Calculated properties

When cubic BaO6SrTi2 (Fm-3m, cubic) (at the r2SCAN geometry) is calculated with B3LYP, the calculated band gap is 3.59 eV. In the lab, Ba0.5Sr0.5TiO3 (alloy, Pm-3m) shows an optical gap of 3.96 eV (film). When cubic Nb (Im-3m, cubic) is calculated with RPBE, the longitudinal sound velocity is 4.90 km/s, the transverse sound velocity vt is 1.81 km/s and the Debye temperature is 226 K. As measured, Nb (Im-3m) has a longitudinal speed of sound of 5068 m/s, or 5.068 km/s (293 K), a transverse speed of sound of 2100 m/s (bcc) and a Debye temperature of 275 K (low-temperature value). We ran optB88-vdW on cubic spinel CdCr2O4 (remark: in its own antiferromagnetic order) and found that its total magnetic moment per atom is 0.00 μ_B/atom. We ran r2SCAN on tetragonal O6Sb2Zn (P42/mnm, tetragonal) and found that its a-axis lattice constant is 4.682 Å and its unit cell dimension c is 9.294 Å. When it is measured, a = 4.653, c = 9.28 Å (single crystal, X-ray diffraction). When cubic Laves phase Cr2Nb is calculated with PBEsol, the bulk elastic modulus is 247 GPa. Experimentally, it has a bulk modulus of 229.4 GPa (experiment quoted from Chu et al. 1995). We ran r2SCAN0 on orthorhombic CuMg2 (Fddd, orthorhombic) and found that its heat of formation is -0.11 eV/atom. Experimentally, it has a formation enthalpy of -29 kJ/mol, or -0.099 eV per atom (by calorimetry). When Cr5Ge3 (I4/mcm) is calculated with HSE06 (remark: in its own antiferromagnetic order), the total magnetic moment per atom is 0.00 μ_B/atom. When Na2ZnGe2S6 (Cc) is calculated with PBEsol, the volume per atom is 22.9 Å3/atom. Measurements on Na2ZnGe2S6 (Cc) find a volume of 22.68 Å³/atom (293 K, diffraction).